DFT results

r²SCAN+rVV10 gives Th₃Ga₃CsTe₃ (P3̄1m) a formation energy of -1.1 eV atom⁻¹.

r²SCAN+rVV10 predicts that TlPd₂H (I4̄m2) has a formation energy of -0.1 eV atom⁻¹.

DFT-PBEsol gives Lu₈O₁₁ (Cc) a formation energy of -3.5 eV atom⁻¹.

DFT-r2SCAN gives Fe₃Se₄ (C2/m) a formation energy of -0.3 eV atom⁻¹. Experiment gives it a formation enthalpy of -50.7 kcal/mol (298 K).

r²SCAN+rVV10 gives CuB₂C₈N₈ (C2/m) a formation energy of 0.3 eV atom⁻¹.

DFT-PBEsol gives CsBa16O16 (Cmmm) a formation energy of -2.4 eV atom⁻¹.

DFT-r2SCAN gives AlGaPt (R3̄m) a formation energy of -0.8 eV atom⁻¹.

DFT-r2SCAN predicts that SnHfAl₂Mg₂Na₆O₁₂ (C2) has a formation energy of -2.6 eV atom⁻¹.

DFT-r2SCAN gives Al₃NbO₁₂P₂ (P3₁) a formation energy of -2.9 eV atom⁻¹.

r²SCAN+rVV10 gives ScRbTe₂ (I4/mcm) a formation energy of -1.3 eV atom⁻¹.

r²SCAN+rVV10 predicts that MgSb₆ (P3̄1m) has a formation energy of 0.1 eV atom⁻¹.

r²SCAN+rVV10 predicts that NaYS2 (R-3m) has a formation energy of -2.2 eV atom⁻¹.

r²SCAN+U gives Fe₂Ca₂O₅ (Pbam) a formation energy of -2.4 eV atom⁻¹. Experimentally, Fe2Ca2O5 (Pnma) has a formation enthalpy of -511.3 kcal/mol, or -2.4636 eV/atom (298 K).

DFT-PBEsol gives BaSc21B24Sb6N6 (P-62m) a formation energy of -1.1 eV atom⁻¹.

DFT-r2SCAN gives ZrZnK₂SeS₃ (Cm) a formation energy of -1.5 eV atom⁻¹.

DFT-r2SCAN gives GaCdMgLiO₄ (P2/m) a formation energy of -2.1 eV atom⁻¹.

DFT-PBEsol predicts that Nb₃HfO₆ (R3̄) has a formation energy of -2.7 eV atom⁻¹.

r²SCAN+rVV10 gives Bi₂Sr₄O (P2₁/c) a formation energy of -1.7 eV atom⁻¹.

DFT-r2SCAN gives ZrSm₂S₅ (Pnma) a formation energy of -2.2 eV atom⁻¹.

DFT-r2SCAN gives Nb₆LiO₁₂ (P1) a formation energy of -2.7 eV atom⁻¹.

r²SCAN+rVV10 predicts that NH₄InSeS (C2) has a formation energy of -0.5 eV atom⁻¹.

DFT-r2SCAN predicts that Ga₅V₄O₁₆(PO₄)·H₂O (P1) has a formation energy of -2.2 eV atom⁻¹.

r²SCAN+rVV10 gives In₂Se₃ (Cm) a formation energy of -0.7 eV atom⁻¹. As measured, In2Se3 (R3m) has a formation enthalpy of -275.8 kJ/mol (recommended value from an assessment of experiments).

DFT-r2SCAN predicts that LiZrTiTaC2S2 (R3m) has a formation energy of -1.3 eV atom⁻¹.

DFT-r2SCAN predicts that GaNi₄Si₇ (P4̄3m) has a formation energy of -0.4 eV atom⁻¹.

DFT-r2SCAN predicts that Na2Zn3O4 (C2/c) has a formation energy of -1.6 eV atom⁻¹.

DFT-r2SCAN gives Sc₁₄Pb₂N₁₀S₃ (P6̄m2) a formation energy of -1.8 eV atom⁻¹.

DFT-r2SCAN predicts that Ti₄Cu₃Na₅O₁₂ (C2/m) has a formation energy of -2.4 eV atom⁻¹.

r²SCAN+rVV10 predicts that BiLi₃O₄ (P2/c) has a formation energy of -1.7 eV atom⁻¹.

r²SCAN+U gives W₃PbLi₂O₁₂ (C2/c) a formation energy of -2.1 eV atom⁻¹.

r²SCAN+rVV10 predicts that ordered MgIn₀.₅Al₁.₅Te₂Se₂ (P1) has a formation energy of -0.9 eV atom⁻¹.

DFT-HSE06 predicts that Bi12AuTa3O28 (P1) has a formation energy of -1.5 eV atom⁻¹.